Calculated properties

1. FeGeOSe (Pca21, #29): r2SCAN shifted to the HSE06 gap refractive index at long wavelengths 2.55, electronic permittivity 6.53, refractive index at 589 nm 2.82, birefringence at long wavelengths 0.280, birefringence at 589 nm 0.442, onset of direct absorption at 1 per μm 2.38 eV
2. CaCTeO5 (Pbca): r2SCAN shifted to the HSE06 gap refractive index at long wavelengths 1.87, electronic permittivity 3.49, refractive index at 589 nm 1.90, birefringence at long wavelengths 0.090, birefringence at 589 nm 0.098, Abbe number 37 [experimental value: refractive index 1.89 (mroseite, at 589 nm, greatest principal value)]
3. FrGa3Cl8 (C2/m): r2SCAN+rVV10 shifted to the HSE06 gap refractive index at long wavelengths 1.72, electronic permittivity 2.97, refractive index at 589 nm 1.75, birefringence at long wavelengths 0.033, birefringence at 589 nm 0.036, Abbe number 32
4. MnGeF6 (P21/c, #14): r2SCAN+U shifted to the HSE06 gap refractive index at long wavelengths 1.44, electronic permittivity 2.08, refractive index at 589 nm 1.45, birefringence at long wavelengths 0.001, birefringence at 589 nm 0.002, Abbe number 76
5. parafransoletite (Ca3Be2(HPO4)2(PO4)2·4H2O): r2SCAN shifted to the HSE06 gap refractive index at long wavelengths 1.58, electronic permittivity 2.49, refractive index at 589 nm 1.59, birefringence at long wavelengths 0.029, birefringence at 589 nm 0.030, Abbe number 85 [experimental value: refractive index 1.562 (parafransoletite, at 589 nm, least principal value)]
6. manganese tungstate (C2/c, #15): r2SCAN+U+rVV10 shifted to the HSE06 gap refractive index at long wavelengths 2.22, electronic permittivity 4.92, refractive index at 589 nm 2.30, birefringence at long wavelengths 0.229, birefringence at 589 nm 0.268, Abbe number 20 [experimental value: MnWO4 (huebnerite, P2/c): refractive index 2.22 (at 589 nm); MnWO4 (hübnerite, P2/c): size of the birefringence 0.13 (single crystal, at 589 nm); MnWO4 (monoclinic wolframite-type, P2/c): electronic permittivity 5.48 (single crystal, along b, 10 K, polarized infrared reflectivity)]
7. K2BaCeBr8 (Pmmm, #47): r2SCAN+rVV10 shifted to the HSE06 gap refractive index at long wavelengths 2.03, electronic permittivity 4.10, refractive index at 589 nm 2.35, birefringence at long wavelengths 0.131, birefringence at 589 nm 0.640, onset of direct absorption at 1 per μm 1.58 eV
8. K2DyNpO6 (Fm-3m, #225): r2SCAN shifted to the HSE06 gap (remark: 4f levels left out) refractive index at long wavelengths 2.02, electronic permittivity 4.07, refractive index at 589 nm 2.09, Abbe number 18, onset of direct absorption at 1 per μm 3.94 eV, theoretical onset above band gap 0.84 eV
9. Ca2MnTa2O8 (C2/c, #15): r2SCAN+U shifted to the HSE06 gap refractive index at long wavelengths 2.00, electronic permittivity 3.99, refractive index at 589 nm 2.04, birefringence at long wavelengths 0.053, birefringence at 589 nm 0.057, Abbe number 34
10. BaMgBiI (R-3m): r2SCAN shifted to the HSE06 gap + SOC refractive index at long wavelengths 2.70, electronic permittivity 7.27, refractive index at 589 nm 3.31, birefringence at long wavelengths 0.103, birefringence at 589 nm 0.041, onset of direct absorption at 1 per μm 1.51 eV
11. Li2ZnGeS4 (Pc, #7): r2SCAN shifted to the HSE06 gap refractive index at long wavelengths 2.15, electronic permittivity 4.63, refractive index at 589 nm 2.23, birefringence at long wavelengths 0.020, birefringence at 589 nm 0.024, Abbe number 21
12. RaSnTeO6 (P312, #149): r2SCAN shifted to the HSE06 gap refractive index at long wavelengths 1.79, electronic permittivity 3.20, refractive index at 589 nm 1.81, birefringence at long wavelengths 0.022, birefringence at 589 nm 0.023, Abbe number 43
13. C3H6BiN9O (P21/c, #14): r2SCAN+rVV10 shifted to the HSE06 gap refractive index at long wavelengths 2.01, electronic permittivity 4.04, refractive index at 589 nm 2.10, birefringence at long wavelengths 0.575, birefringence at 589 nm 0.658, Abbe number 15
14. NaTlRuBr6 (C2, #5): r2SCAN+rVV10 shifted to the HSE06 gap refractive index at long wavelengths 2.43, electronic permittivity 5.89, refractive index at 589 nm 2.54, birefringence at long wavelengths 0.119, birefringence at 589 nm 0.686, onset of direct absorption at 1 per μm 1.26 eV
15. In4Br7 (C2/c): r2SCAN+rVV10 shifted to the HSE06 gap refractive index at long wavelengths 2.11, electronic permittivity 4.44, refractive index at 589 nm 2.22, birefringence at long wavelengths 0.060, birefringence at 589 nm 0.096, Abbe number 12
16. Sr4GeSe5 (I4, #79): r2SCAN+rVV10 shifted to the HSE06 gap refractive index at long wavelengths 2.42, electronic permittivity 5.84, refractive index at 589 nm 2.60, birefringence at long wavelengths 0.068, birefringence at 589 nm 0.085, Abbe number 9.9